Simulation summary

1. monoclinic PdPt5S12 (space group C2/m, #12), +1.6% [100] uniaxial strain: rev-vdW-DF2 V/N 19.3 Å³ per atom
2. Mg2Hg2STe3 (space group P3m1): MACE-MPA-0+D3(BJ) (machine-learned potential) V/N 32.0 Å³ per atom
3. Co6Pd2SiGe3 (space group P3m1): PET-OMat-S (machine-learned potential) V/N 12.7 Å³ per atom
4. monoclinic Ag4GeS6Si (space group Cm, #8), at 8 gigapascals: DFT-PBEsol V/N 18.3 Å³ per atom
5. orthorhombic CoNi2PtSi5 (space group Imm2, #44): DFT-PBEsol V/N 13.2 Å³ per atom
6. CsRb3Ir2Sb4 (space group Amm2): DFT-PBEsol V/N 37.8 Å³ per atom
7. orthorhombic SnSe2 (tin diselenide) (space group Pbcn, #60): DFT-r2SCAN V/N 29.8 Å³ per atom [experimental value: SnSe2 (P-3m1): volume = 25.73 Å³/atom (diffraction)]
8. cubic Ag (silver) (space group Im-3m, #229), at 2.5 gigapascals: EAM (force field) V/N 16.8 Å³ per atom [experimental value: Ag (Fm-3m) at ambient pressure: volume = 16.87 Å³/atom (diffraction)]